First-principles data

Crystal; Symmetry; System; Method; Remark; Result; measured
HfW₂NbO₈; P2/m, #10; -; AM05; -; volume 11.6 Å³/atom; -
Mg₂HfGeO₆; R3, #146; -; PBE0@PBE; -; computed smallest direct gap 6.478 eV; -
ordered Si₀.₅Ge₀.₅; P-6m2, #187; (10-10)-plane biaxial strain: -1.5%; AM05; -; "energy relative to the unstrained cell 5.839 meV/atom; mean in-plane stress, positive in tension -2.990 GPa"; -
fcc Ir; Fm-3m; -; PET-OMAD-S (machine-learned potential); -; volume 14.0 Å³/atom; volume = 14.15 Å³/atom (diffraction)
TaVO₅; Pmc2₁, #26; lattice parameters set to TaNbO₅ values; r2SCANh; -; computed smallest direct gap 2.600 eV; -
4H-SiC; P63mc; -0.5% uniaxial strain along [0001]; PBEsol; -; mean transverse strain 0.049 %; -
PbZnSe₂; P-6m2, #187; -; PBE; doubtful: it includes the strain energy of another functional's geometry; energy of formation -0.42 eV/atom; -
ordered Ge₀.₅Si₁.₅C₃; R3m, #160; under 4 GPa pressure; GFN1-xTB (tight binding); -; density of states within about 0.2 eV of the Fermi level 0.164 states/eV per atom; -